{"formula": "La2CH2", "sg": "I-4m2", "xc": "DFT-r2SCAN", "density [g/cm³]": 3.680, "mean distance to the nearest neighbour [Å]": 2.411, "lattice constant a [Å]": 4.298, "lattice constant c [Å]": 14.26, "mean distance from the La site to its 5 nearest neighbours [Å]": 2.438}
{"formula": "Fe2RhPtB4 (iron rhodium platinum boride)", "sg": "Pm", "xc": "DFT-PBEsol", "density [g/cm³]": 10.56, "mean distance to the nearest neighbour [Å]": 2.020, "lattice constant a [Å]": 4.039, "lattice constant b [Å]": 3.195, "lattice constant c [Å]": 5.537, "β of the conventional cell [°]": 94.92}
{"formula": "hcp aluminum", "sg": "P63/mmc", "xc": "DFT-PBEsol", "density [g/cm³]": 2.748, "mean distance to the nearest neighbour [Å]": 2.825, "lattice constant a [Å]": 2.825, "lattice constant c [Å]": 4.721, "mean distance from the Al site to its 12 nearest neighbours [Å]": 2.847, "experimental value": "Al (Fm-3m): density 2707 kg/m³ (293 K)"}
{"formula": "LuBiSc2O6", "sg": "R32", "xc": "DFT-PBE", "density [g/cm³]": 7.264, "mean distance to the nearest neighbour [Å]": 2.131, "lattice constant a [Å]": 5.712, "lattice constant c [Å]": 13.83, "mean distance from the Lu site to its 3 nearest neighbours [Å]": 2.163}
{"formula": "Co-Ti compound CoTi", "sg": "Pm-3m", "xc": "DFT-PBEsol", "density [g/cm³]": 6.964, "mean distance to the nearest neighbour [Å]": 2.548, "lattice constant a [Å]": 2.942, "mean distance from the Ti site to its 8 nearest neighbours [Å]": 2.548, "experimental value": "a = 2.994 Å (bcc, 298 K)"}
{"formula": "CaNi2Se4", "sg": "Fd-3m", "xc": "DFT-PBE", "density [g/cm³]": 4.941, "mean distance to the nearest neighbour [Å]": 2.532, "lattice constant a [Å]": 10.84, "mean distance from the Ni site to its 6 nearest neighbours [Å]": 2.495}
{"formula": "MgMnZnN3 (magnesium manganese zinc nitride)", "sg": "Cc", "case": "collinear AFM, moments changing sign from one (001) plane to the next", "xc": "DFT-PBE", "density [g/cm³]": 4.400, "mean distance to the nearest neighbour [Å]": 1.862}
{"formula": "VAsCl", "sg": "P3m1", "xc": "PBE+D3(BJ)", "density [g/cm³]": 5.141, "mean distance to the nearest neighbour [Å]": 2.420, "lattice constant a [Å]": 3.182, "lattice constant c [Å]": 17.83, "mean distance from the Cl site to its 3 nearest neighbours [Å]": 2.388}
{"formula": "mercury telluride (HgTe)", "sg": "P6422", "xc": "DFT-PBEsol", "density [g/cm³]": 8.860, "mean distance to the nearest neighbour [Å]": 2.848, "lattice constant a [Å]": 4.572, "lattice constant c [Å]": 10.20, "mean distance from the Hg site to its 4 nearest neighbours [Å]": 2.848, "experimental value": "HgTe (coloradoite, F-43m): density 8.07 g/cm³ (natural mineral)"}
{"formula": "NaBiRu2O6 (sodium bismuth ruthenium oxide)", "sg": "P4mm", "xc": "DFT-PBE", "density [g/cm³]": 6.994, "mean distance to the nearest neighbour [Å]": 2.054, "lattice constant a [Å]": 5.770, "lattice constant c [Å]": 3.781, "mean distance from the Ru site to its 6 nearest neighbours [Å]": 1.998}
{"formula": "Ga2BP3", "sg": "P3m1", "xc": "DFT-PBEsol", "density [g/cm³]": 3.924, "mean distance to the nearest neighbour [Å]": 2.156, "lattice constant a [Å]": 3.631, "lattice constant c [Å]": 9.015, "mean distance from the B site to its 4 nearest neighbours [Å]": 2.123}
{"formula": "BiTaC2 (bismuth tantalum carbide)", "sg": "P63mc", "xc": "PBE+D3(BJ)", "density [g/cm³]": 9.429, "mean distance to the nearest neighbour [Å]": 2.126, "lattice constant a [Å]": 3.447, "mean distance from the Bi site to its 3 nearest neighbours [Å]": 2.307}
{"formula": "Pt-In compound PtIn2", "sg": "I4/mcm", "xc": "DFT-PBE", "density [g/cm³]": 11.11, "mean distance to the nearest neighbour [Å]": 2.857, "lattice constant a [Å]": 6.738, "lattice constant c [Å]": 5.590, "mean distance from the In site to its 15 nearest neighbours [Å]": 3.308, "experimental value": "PtIn2 (damiaoite, Fm-3m): density 10.94 g/cm³ (given as specific gravity)"}
{"formula": "Mo8N5", "sg": "P-4m2", "xc": "DFT-r2SCAN", "density [g/cm³]": 9.264, "mean distance to the nearest neighbour [Å]": 2.107, "lattice constant a [Å]": 4.199, "lattice constant c [Å]": 8.514, "mean distance from the Mo site to its first shell of neighbours [Å]": 2.135}
{"formula": "In3Al3N5P", "sg": "P3m1", "xc": "DFT-PBE", "density [g/cm³]": 5.038, "mean distance to the nearest neighbour [Å]": 2.064, "lattice constant a [Å]": 3.402, "lattice constant c [Å]": 17.31, "mean distance from the In site to its first shell of neighbours [Å]": 2.153}
{"formula": "BaCaZr2O6 (barium calcium zirconium oxide)", "sg": "Pm", "xc": "DFT-PBEsol", "density [g/cm³]": 5.251, "mean distance to the nearest neighbour [Å]": 2.151, "lattice constant a [Å]": 4.206, "lattice constant b [Å]": 5.856, "lattice constant c [Å]": 5.852, "β of the conventional cell [°]": 90.75}
{"formula": "PdAu2Sn2Sb (palladium gold tin antimonide)", "sg": "P-4m2", "xc": "DFT (LDA)", "density [g/cm³]": 10.70, "mean distance to the nearest neighbour [Å]": 2.781, "lattice constant a [Å]": 4.598, "lattice constant c [Å]": 6.311, "mean distance from the Sn site to its 4 nearest neighbours [Å]": 2.788}
{"formula": "Os2Hg2O7 pyrochlore", "xc": "DFT-PBE", "density [g/cm³]": 10.65, "mean distance to the nearest neighbour [Å]": 2.027, "lattice constant a [Å]": 10.37, "mean distance from the Os site to its 6 nearest neighbours [Å]": 1.946, "experimental value": "a = 10.249 Å (cubic pyrochlore, 300 K, powder XRD)"}
{"formula": "NbWSi4", "sg": "Amm2", "xc": "DFT-r2SCAN", "density [g/cm³]": 7.561, "mean distance to the nearest neighbour [Å]": 2.590, "lattice constant a [Å]": 4.043, "lattice constant b [Å]": 3.305, "lattice constant c [Å]": 12.79, "mean distance from the Nb site to its 10 nearest neighbours [Å]": 2.694}
{"formula": "Sc2InN3", "sg": "P-3m1", "xc": "DFT-PBE", "density [g/cm³]": 5.675, "mean distance to the nearest neighbour [Å]": 2.273, "lattice constant a [Å]": 3.255, "lattice constant c [Å]": 7.870, "mean distance from the In site to its 6 nearest neighbours [Å]": 2.336}
{"formula": "Bi2TiScO6", "sg": "Amm2", "xc": "DFT-PBEsol", "density [g/cm³]": 7.508, "mean distance to the nearest neighbour [Å]": 1.983, "lattice constant a [Å]": 7.885, "lattice constant b [Å]": 5.723, "lattice constant c [Å]": 5.948, "mean distance from the Sc site to its 6 nearest neighbours [Å]": 2.086}
{"formula": "Sn5C3Ge2", "sg": "R3m", "xc": "DFT-PBE", "density [g/cm³]": 6.026, "mean distance to the nearest neighbour [Å]": 2.378, "lattice constant a [Å]": 3.606, "lattice constant c [Å]": 56.87, "mean distance from the Sn site to its first shell of neighbours [Å]": 2.744}
{"formula": "Sn2SSe3", "sg": "P-6m2", "xc": "r²SCAN+D3(BJ)", "density [g/cm³]": 5.716, "mean distance to the nearest neighbour [Å]": 2.730, "lattice constant a [Å]": 3.726, "lattice constant c [Å]": 24.47, "mean distance from the Sn site to its 6 nearest neighbours [Å]": 2.730}
{"formula": "MgNiSn2H6", "sg": "Amm2", "xc": "rev-vdW-DF2", "density [g/cm³]": 4.397, "mean distance to the nearest neighbour [Å]": 1.637, "lattice constant a [Å]": 5.424, "lattice constant b [Å]": 3.251, "lattice constant c [Å]": 13.98, "mean distance from the Ni site to its 4 nearest neighbours [Å]": 1.665}
{"formula": "arsenic trioxide (As2O3)", "sg": "P-3m1", "xc": "DFT-r2SCAN", "density [g/cm³]": 5.677, "mean distance to the nearest neighbour [Å]": 2.089, "lattice constant a [Å]": 3.557, "lattice constant c [Å]": 5.282, "mean distance from the As site to its 4 nearest neighbours [Å]": 2.117, "experimental value": "As2O3 (phase not stated): density 3.865 g/cm³ (289 K, specific gravity 60/60 F)"}
{"formula": "Co-Pt compound CoPt", "sg": "Pm-3m", "xc": "DFT-PBEsol", "density [g/cm³]": 16.14, "mean distance to the nearest neighbour [Å]": 2.570, "lattice constant a [Å]": 2.967, "mean distance from the Pt site to its 8 nearest neighbours [Å]": 2.570, "experimental value": "CoPt (P4/mmm): density 15.5 g/cm³ (equiatomic permanent-magnet alloy)"}
{"formula": "In4GaSb2As3", "sg": "R3m", "xc": "DFT-PBEsol", "density [g/cm³]": 5.603, "mean distance to the nearest neighbour [Å]": 2.631, "lattice constant a [Å]": 4.373, "lattice constant c [Å]": 53.55, "mean distance from the Sb site to its 4 nearest neighbours [Å]": 2.736}
{"formula": "NbNiSi (niobium nickel silicide)", "sg": "F-43m", "xc": "DFT-PBEsol", "density [g/cm³]": 6.752, "mean distance to the nearest neighbour [Å]": 2.430, "lattice constant a [Å]": 5.612, "mean distance from the Nb site to its 4 nearest neighbours [Å]": 2.430}
{"formula": "Pt-Cu compound PtCu5", "sg": "C2/m", "xc": "DFT-PBE", "density [g/cm³]": 11.19, "mean distance to the nearest neighbour [Å]": 2.599, "lattice constant a [Å]": 4.529, "lattice constant b [Å]": 7.875, "lattice constant c [Å]": 4.510, "β of the conventional cell [°]": 108.9}
{"formula": "HgZnAsBr", "sg": "R3m", "xc": "DFT-PBEsol", "density [g/cm³]": 6.038, "mean distance to the nearest neighbour [Å]": 2.503, "lattice constant a [Å]": 4.397, "lattice constant c [Å]": 20.73, "mean distance from the Hg site to its 3 nearest neighbours [Å]": 2.544}
{"formula": "cubic Na3SbSe4", "sg": "I-43m", "case": "-2.4% biaxial strain in the (001) plane", "xc": "DFT-PBE", "density [g/cm³]": 4.001, "mean distance to the nearest neighbour [Å]": 2.729, "shortest distance from Sb to its first shell of neighbours [Å]": 2.519, "longest distance from Sb to its first shell of neighbours [Å]": 2.519, "strain normal to the (001) plane [%]": 2.416}
{"formula": "cryolite-type Na3LuF6", "xc": "DFT-r2SCAN", "density [g/cm³]": 4.360, "mean distance to the nearest neighbour [Å]": 2.164, "lattice constant a [Å]": 5.655, "lattice constant b [Å]": 5.859, "lattice constant c [Å]": 9.833, "β of the conventional cell [°]": 123.2}